Computed values

| crystal | space group | system | observed | method | remark | result |
|---|---|---|---|---|---|---|
| WAs2 | C2/m | - | - | r2SCAN meta-GGA | - | volume per atom 17.0 A^3/atom |
| trigonal Sn4S2Se5Te | P3m1 | - | - | r²SCAN+rVV10 | - | a 3.812 Å; c-axis lattice parameter 25.02 Å; density ρ 5.598 g/cc; mean nearest-neighbour distance 2.696 Å |
| cubic zirconium trialuminide | - | at 12 GPa | - | r2SCAN meta-GGA | without LO-TO splitting | highest-frequency Γ mode without LO–TO splitting 386 cm^-1 |
| Mo2PtNi | Pmm2 | - | - | HSE12s | - | computed bandgap 0.00 eV |
| tetragonal CdK2GeSe4 | I-4 | - | - | SevenNet-0+D3(BJ) (machine-learned potential) | doubtful: the cell is unstable against strain in DFT | c11 47.52 GPa; c12 24.59 GPa; c13 16.87 GPa; c33 22.15 GPa; c44 5.99 GPa |
| tetragonal Ir2NiTa | I-4m2 | - | - | r2SCAN meta-GGA | - | formation enthalpy -0.44 eV atom⁻¹ |
| orthorhombic Ga4InAs4P | Imm2 | - | - | PET-MAD-S 1.6 (machine-learned potential) | - | elastic-constant Debye temperature TD 316.3 K |
| orthorhombic tungsten phosphide | - | - | volume 14.39 Å³/atom (diffraction) | r²SCAN+SOC | - | volume per atom 14.5 A^3/atom |